Calculated properties

Pt2NiCuAl6 [P3m1, no. 156] by r²SCAN -> lattice constant a 4.157 Å, lattice constant c 10.08 Å
(11-20)-oriented MgZrSe2 surface [P6_3/mmc, no. 194], 9.3 Å thin film by r²SCAN -> surface energy 1.11 J/m2
CoCu8 [I4/mmm, no. 139] by MACE-MPA-0 (machine-learned potential) -> elastic constant C44 86.21 GPa, Poisson's ratio (Hill average) 0.332, longitudinal speed of sound in a polycrystal 4.793 km/s, transverse speed of sound in a polycrystal 2.404 km/s, elastic Debye temperature 351.4 K
KHI2 [I4/mcm, no. 140] by MACE-MPA-0 (machine-learned potential) -> elastic constant C11 21.37 GPa, elastic constant C12 13.33 GPa, elastic constant C13 4.68 GPa, elastic constant C33 8.69 GPa, elastic constant C44 0.06 GPa
Co4PdNi3 [C2/m, no. 12] by r²SCAN -> lattice constant a 16.41 Å, lattice constant b 2.522 Å, lattice constant c 4.373 Å, density 9.547 g/cm³, mean distance to the nearest neighbour 2.448 Å, β of the conventional cell 95.20 °
V3Cr2 [I4/mmm] by SevenNet-0 (machine-learned potential) -> elastic constant C11 285.6 GPa, elastic constant C12 164.6 GPa, elastic constant C13 177.1 GPa, elastic constant C33 289.1 GPa, elastic constant C44 -54.88 GPa
BeO [P63/m], neutral He interstitial, 36-atom cell by HSE06 -> largest shift of a host atom 0.012 Å
La2Si2O7 (lanthanum disilicate) [C2/m, no. 12], (110) surface, 11.4 Å thin film by HSE06 -> surface energy 0.81 J/m2
Ti3NiS6 [R-3] by r²SCAN -> lattice constant a 5.882 Å, lattice constant c 16.94 Å, density 3.873 g/cm³, mean distance to the nearest neighbour 2.388 Å, shortest distance between two atoms 2.376 Å; vs measured: a = 5.88, c = 16.98 Å (diffraction)
(110)-oriented V5Cr4Ni surface [P4/mmm, no. 123], 8.2 Å thin film by BLYP -> density of states within about 0.2 eV of the Fermi level 1.119 states/eV per atom
Fe3Sn [Pm-3m] by PET-OMat-S (machine-learned potential) -> volume 13.7 Å³/atom; vs measured: Fe3Sn (P63/mmc): volume = 13.98 Å³/atom (diffraction)
HfNbN2 [Pbcm, no. 57], point defect Nb_Hf⁰, 32-atom supercell, elemental reference states by PET-MAD-S 1.6 (machine-learned potential) -> formation energy 1.21 eV